[SevenNet-0 (machine-learned potential)] Al2Co3Nb (space group P4/mmm): elastic stiffness coefficient c44 = 58.99 GPa, VRH Poisson's ratio = 0.404, polycrystalline longitudinal sound velocity = 5.960 km s⁻¹, transverse sound velocity vt of the polycrystalline aggregate = 2.393 km s⁻¹, Debye temperature (elastic) = 346.1 K
[PET-OMat-S (machine-learned potential)] In3LiCo4 (space group P4/mmm): elastic stiffness coefficient c44 = 58.17 GPa, VRH Poisson's ratio = 0.345, polycrystalline longitudinal sound velocity = 4.271 km s⁻¹, transverse sound velocity vt of the polycrystalline aggregate = 2.078 km s⁻¹, Debye temperature (elastic) = 285.9 K
[MACE-MPA-0 (machine-learned potential)] WPbF6 (space group I4/m) (remark: doubtful): elastic stiffness coefficient c44 = 6.92 GPa, VRH Poisson's ratio = 0.335, polycrystalline longitudinal sound velocity = 3.840 km s⁻¹, transverse sound velocity vt of the polycrystalline aggregate = 1.911 km s⁻¹, Debye temperature (elastic) = 225.0 K
[PET-OMat-S (machine-learned potential)] Ni9Hf2Mg (space group P4/mmm): elastic stiffness coefficient c44 = 107.3 GPa, VRH Poisson's ratio = 0.287, polycrystalline longitudinal sound velocity = 5.167 km s⁻¹, transverse sound velocity vt of the polycrystalline aggregate = 2.822 km s⁻¹, Debye temperature (elastic) = 403.0 K
[PET-OMat-S (machine-learned potential)] NbFe2Ni5 (space group I4/mmm), on the lattice of CrFe2Ni5: elastic stiffness coefficient c44 = 141.3 GPa, VRH Poisson's ratio = 0.315, polycrystalline longitudinal sound velocity = 6.045 km s⁻¹, transverse sound velocity vt of the polycrystalline aggregate = 3.144 km s⁻¹, Debye temperature (elastic) = 468.5 K
[PET-OMat-S+D3(BJ) (machine-learned potential)] HgZn6S7 (space group R3m): elastic stiffness coefficient c44 = 26.46 GPa, VRH Poisson's ratio = 0.317, polycrystalline longitudinal sound velocity = 4.844 km s⁻¹, transverse sound velocity vt of the polycrystalline aggregate = 2.509 km s⁻¹, Debye temperature (elastic) = 306.7 K
[PET-OMat-S (machine-learned potential)] In2Ga3AsSb4 (space group R3m): elastic stiffness coefficient c44 = 20.74 GPa, VRH Poisson's ratio = 0.264, Vickers hardness predicted by an empirical model = 3.532 GPa, polycrystalline longitudinal sound velocity = 3.699 km s⁻¹, transverse sound velocity vt of the polycrystalline aggregate = 2.096 km s⁻¹, Debye temperature (elastic) = 220.4 K
[PET-OMat-S+D3(BJ) (machine-learned potential)] Zn3Hg3S4Se2 (space group P3m1): elastic stiffness coefficient c44 = 16.65 GPa, VRH Poisson's ratio = 0.353, polycrystalline longitudinal sound velocity = 3.663 km s⁻¹, transverse sound velocity vt of the polycrystalline aggregate = 1.746 km s⁻¹, Debye temperature (elastic) = 203.7 K
[PET-OMat-S (machine-learned potential)] Ga3Co4Ru (space group P4/mmm): elastic stiffness coefficient c44 = 125.3 GPa, VRH Poisson's ratio = 0.317, polycrystalline longitudinal sound velocity = 5.474 km s⁻¹, transverse sound velocity vt of the polycrystalline aggregate = 2.832 km s⁻¹, Debye temperature (elastic) = 411.6 K
[DFT-PBEsol] FeRh4AuGa2 (space group P4/mmm): elastic stiffness coefficient c44 = 111.0 GPa, VRH Poisson's ratio = 0.376, polycrystalline longitudinal sound velocity = 4.943 km s⁻¹, transverse sound velocity vt of the polycrystalline aggregate = 2.207 km s⁻¹, Debye temperature (elastic) = 308.8 K
[PET-OMat-S (machine-learned potential)] Mg2NiCu3 (space group R-3m): elastic stiffness coefficient c44 = 40.17 GPa, VRH Poisson's ratio = 0.305, polycrystalline longitudinal sound velocity = 5.216 km s⁻¹, transverse sound velocity vt of the polycrystalline aggregate = 2.761 km s⁻¹, Debye temperature (elastic) = 380.9 K
[PET-OMAD-S (machine-learned potential)] Sc2InSe (space group R3m): elastic stiffness coefficient c44 = 48.08 GPa, VRH Poisson's ratio = 0.278, polycrystalline longitudinal sound velocity = 4.747 km s⁻¹, transverse sound velocity vt of the polycrystalline aggregate = 2.634 km s⁻¹, Debye temperature (elastic) = 312.9 K
[PET-MAD-S 1.6 (machine-learned potential)] Sn2MgSb2 (space group R-3m): elastic stiffness coefficient c44 = 23.06 GPa, VRH Poisson's ratio = 0.266, polycrystalline longitudinal sound velocity = 3.516 km s⁻¹, transverse sound velocity vt of the polycrystalline aggregate = 1.986 km s⁻¹, Debye temperature (elastic) = 215.3 K
[DFT-r2SCAN] CrIr (space group P4/mmm), on the lattice of VIr: elastic stiffness coefficient c44 = 161.1 GPa, highest spin moment of any atom = 2.645 μB
[PET-OMAD-S (machine-learned potential)] Zr4Mg2CN (space group P-3m1): elastic stiffness coefficient c44 = 35.10 GPa, VRH Poisson's ratio = 0.259, polycrystalline longitudinal sound velocity = 5.383 km s⁻¹, transverse sound velocity vt of the polycrystalline aggregate = 3.071 km s⁻¹, Debye temperature (elastic) = 388.0 K
[MACE-MPA-0 (machine-learned potential)] GeTi4C4Sn (space group I-4): elastic stiffness coefficient c44 = 11.61 GPa, VRH Poisson's ratio = 0.450, polycrystalline longitudinal sound velocity = 5.138 km s⁻¹, transverse sound velocity vt of the polycrystalline aggregate = 1.549 km s⁻¹, Debye temperature (elastic) = 211.6 K
[EAM (force field)] NiCo3Pt (space group R3m): elastic stiffness coefficient c44 = 53.80 GPa, VRH Poisson's ratio = 0.356, polycrystalline longitudinal sound velocity = 4.629 km s⁻¹, transverse sound velocity vt of the polycrystalline aggregate = 2.186 km s⁻¹, Debye temperature (elastic) = 321.3 K
[PET-MAD-S 1.6 (machine-learned potential)] ZnSnPb2Se4 (space group P4/mmm): elastic stiffness coefficient c44 = 13.56 GPa, VRH Poisson's ratio = 0.288, polycrystalline longitudinal sound velocity = 3.348 km s⁻¹, transverse sound velocity vt of the polycrystalline aggregate = 1.826 km s⁻¹, Debye temperature (elastic) = 202.5 K
[SevenNet-l3i5 (machine-learned potential)] Mg2Ba2Sb2O (space group I4/mmm): elastic stiffness coefficient c44 = 15.26 GPa, VRH Poisson's ratio = 0.303, polycrystalline longitudinal sound velocity = 3.718 km s⁻¹, transverse sound velocity vt of the polycrystalline aggregate = 1.977 km s⁻¹, Debye temperature (elastic) = 216.3 K
[PET-OMat-S (machine-learned potential)] BeMgSi2P4 (space group I-4): elastic stiffness coefficient c44 = 61.45 GPa, VRH Poisson's ratio = 0.254, polycrystalline longitudinal sound velocity = 7.856 km s⁻¹, transverse sound velocity vt of the polycrystalline aggregate = 4.509 km s⁻¹, Debye temperature (elastic) = 558.9 K
[PET-OMat-S (machine-learned potential)] CoSr2O2ClI (space group I4mm): elastic stiffness coefficient c44 = 9.79 GPa, VRH Poisson's ratio = 0.267, polycrystalline longitudinal sound velocity = 3.573 km s⁻¹, transverse sound velocity vt of the polycrystalline aggregate = 2.015 km s⁻¹, Debye temperature (elastic) = 239.5 K
[PET-MAD-S 1.6+D3(BJ) (machine-learned potential)] zinc telluride (space group R3m): elastic stiffness coefficient c44 = 20.12 GPa, VRH Poisson's ratio = 0.291, polycrystalline longitudinal sound velocity = 3.773 km s⁻¹, transverse sound velocity vt of the polycrystalline aggregate = 2.050 km s⁻¹, Debye temperature (elastic) = 224.3 K; vs measured: ZnTe (F-43m): Poisson's ratio = 0.3 (isotropic average of measured elastic constants), longitudinal speed of sound = 3.8 km/s (298 K); ZnTe (sphalerite, F-43m): Debye temperature = 226 K (0 K)
[MACE-MPA-0 (machine-learned potential)] Pd2Pt5In (space group I4/mmm): elastic stiffness coefficient c44 = 78.81 GPa, VRH Poisson's ratio = 0.366, polycrystalline longitudinal sound velocity = 3.979 km s⁻¹, transverse sound velocity vt of the polycrystalline aggregate = 1.827 km s⁻¹, Debye temperature (elastic) = 243.2 K
[PET-OMAD-S (machine-learned potential)] InScS2 (space group P63/mmc): elastic stiffness coefficient c44 = 28.33 GPa, VRH Poisson's ratio = 0.257, polycrystalline longitudinal sound velocity = 4.650 km s⁻¹, transverse sound velocity vt of the polycrystalline aggregate = 2.661 km s⁻¹, Debye temperature (elastic) = 316.9 K